Compound	Symmetry	Case	Functional	Remark	Result	observed
tetragonal TiHfSi	I4/mmm, no. 139	-	HSE06 hybrid DFT	-	near-Fermi-level density of states (DOS, window half-width ≈ 0.2 eV) 0.695 states/eV per atom; Voigt–Reuss–Hill shear modulus 53.59 GPa; Hill Young's modulus EH 143.4 GPa; c11 176.4 GPa; c12 157.8 GPa; c13 87.36 GPa	-
orthorhombic Cu2BaGeSe4	I222, no. 23	(001) biaxial strain, ε = -1.5%	PET-MAD-S 1.6+D3(BJ) (machine-learned potential)	without LO-TO splitting	highest optical phonon frequency at Γ 279 1/cm	-
B4Al3Sb4As3	R3m	-	r2SCAN meta-GGA	-	formation enthalpy 0.1 eV per atom	-
orthorhombic TaB	Cmcm, no. 63	(001) biaxial strain, ε = +0.8%	HSE06 hybrid DFT	-	min. optical phonon freq. at Γ (imag. as negative) 161.5 1/cm	-
rhombohedral WMo3Se12	R-3, no. 148	-	HSE06 hybrid DFT	-	formation enthalpy -0.2 eV per atom	-
tetragonal Ni2ScYMg	I-4m2, no. 119	-	r2SCAN meta-GGA	-	min. optical phonon freq. at Γ (imag. as negative) 92.18 1/cm	-
rhombohedral Ga2In5P5As2	R3m, no. 160	-	r2SCAN+D3(BJ)-ATM	-	theoretical smallest direct gap 0.569 eV	-
VHfS3Se	P3m1	-	rVV10	-	formation enthalpy -1.2 eV per atom	-
hexagonal GaBNAs	P-6m2, no. 187	pressurized to 0.5 GPa	PBE0	-	theoretical energy gap 1.0 eV	-
monoclinic NbBaP2O8	C2/m, no. 12	+2.25% uniaxial deformation along [100]	DFT-LDA	doubtful: a missing or small moment may come from starting with too little spin, or none	theoretical energy gap 0.0 eV	-
W2Ni6MgZn3	I4mm	-	MACE-MPA-0 (machine-learned potential)	-	formation enthalpy -0.1 eV per atom	-
triclinic Cd3ZnSSe2Te	P1, no. 1	-	GGA-PBEsol	-	average distance from Cd to its 4 nearest neighbors 2.650 Å	-
tetragonal Al3Ni2V	P4/mmm, no. 123	-	r2SCAN meta-GGA	-	V/N 13 A^3/atom	-
tetragonal Sn2SSe	I41/amd, no. 141	-	HSE06 hybrid DFT	-	V/N 26 A^3/atom	-
monoclinic NiCo2VTa2	C2/m, no. 12	-	PET-OMat-S (machine-learned potential)	without LO-TO splitting	highest optical phonon frequency at Γ 354 1/cm	-
orthorhombic Ir4Ti3HfY2	C222, no. 21	uniaxial [100] strain of +1.6%, laterally clamped	GGA-PBEsol	-	theoretical energy gap 0.0 eV	-
tetragonal GaCuNi2	P4/mmm, no. 123	[110]–[001] shear strain: +4.5%	HSE06 hybrid DFT	doubtful	mean magnitude of the group velocity on the Fermi surface 5.618 10⁵ m/s	-
InSbSSe2	P3m1	-	HSE06+D3(BJ)	-	theoretical energy gap 0.7 eV	-
tetragonal LaLiS2	I41/amd, no. 141	at the lattice parameters of LiYS2	HSE06 hybrid DFT	-	theoretical smallest direct gap 2.590 eV	-
Ga2Al5P4Sb3	R3m	-	HSE06 hybrid DFT	-	CBM effective mass 0.17 m₀	-
trigonal Sc2LaNSe2	P-3m1, no. 164	-	GGA-PBEsol	without LO-TO splitting	highest optical phonon frequency at Γ 391 1/cm	-
orthorhombic VWSiGe	Pmm2, no. 25	-	vdW-DF-cx	-	near-Fermi-level density of states (DOS, window half-width ≈ 0.2 eV) 0.658 states/eV per atom	-
Si2TeS3	C2	-	r2SCAN meta-GGA	-	directionally averaged hole effective mass (harmonic mean) 1.685 m₀; Voigt–Reuss–Hill shear modulus 18.40 GPa; Hill Young's modulus EH 44.78 GPa; ω_max(Γ) of the simulation cell 523.7 1/cm; ΔH_mix relative to SiS2 (I-42d) and SiTe2 (I-42d) 32.13 meV per atom; polycrystalline Poisson's ratio ν (Hill average) 0.217	-
tetragonal AuAs	P4/nmm, no. 129	at the lattice parameters of InAs	rev-vdW-DF2	-	near-Fermi-level density of states (DOS, window half-width ≈ 0.2 eV) 0.754 states/eV per atom; mean magnitude of the group velocity on the Fermi surface 4.742 10⁵ m/s	-
orthorhombic CuZnPt2Ba4Sb4	Imm2, no. 44	-1% uniaxial deformation along [001]	r2SCAN meta-GGA	-	a 4.642 Å; lattice constant b 19.61 Å; unit-cell parameter c 7.899 Å; ρ 7.184 g/cc; avg. NN distance rNN 2.916 Å; min. Sb–1NN distance 2.623 Å	-
tetragonal AlCo2FeC	P4/mmm, no. 123	-	r2SCAN meta-GGA	-	magnetic moment per atom 0.8 μ_B/atom	-
monoclinic Ge3CO8	C2, no. 5	-	SevenNet-0 (machine-learned potential)	-	bulk elastic modulus 41 GPa	-
trigonal In2Cu2Co	P3m1, no. 156	pressurized to 4 GPa	GGA-PBEsol	-	near-Fermi-level density of states (DOS, window half-width ≈ 0.2 eV) 0.715 states/eV per atom	-
Cs4BaSr3Bi4	I-42m	-	r2SCAN meta-GGA	-	V/N 52 A^3/atom	-
monoclinic HfPbK2Te4	P2/m, no. 10	-	SevenNet-0 (machine-learned potential)	-	bulk elastic modulus 23 GPa	-
Mg4ZnSe5	I4/m	-	r2SCAN+D3(BJ)	-	formation enthalpy -1.3 eV per atom	-
rhombohedral KHF2	R-3m, no. 166	-	SCAN+rVV10	-	V/N 16 A^3/atom	KHF2 (I4/mcm): volume = 13.68 Å³/atom (diffraction)